{"compound": "Rb₃NaBe₂F₈", "space_group": "P3̄m1", "method": "r2SCAN", "remark": "without LO-TO splitting", "highest-frequency Γ mode without LO–TO splitting [cm^-1]": 919}
{"compound": "α-KHF₂", "method": "r2SCAN", "remark": "without LO-TO splitting", "highest-frequency Γ mode without LO–TO splitting [cm^-1]": 1368, "measured": "highest zone-centre phonon 1450 cm⁻¹ (infrared absorption between 90 and 293 K)"}
{"compound": "LaBiCu₂O₂S₂", "space_group": "P4mm", "method": "r2SCAN", "remark": "without LO-TO splitting", "highest-frequency Γ mode without LO–TO splitting [cm^-1]": 457}
{"compound": "TeSeO₄", "space_group": "Pmmn", "method": "r2SCAN+rVV10", "remark": "has imaginary modes; without LO-TO splitting", "highest-frequency Γ mode without LO–TO splitting [cm^-1]": 824}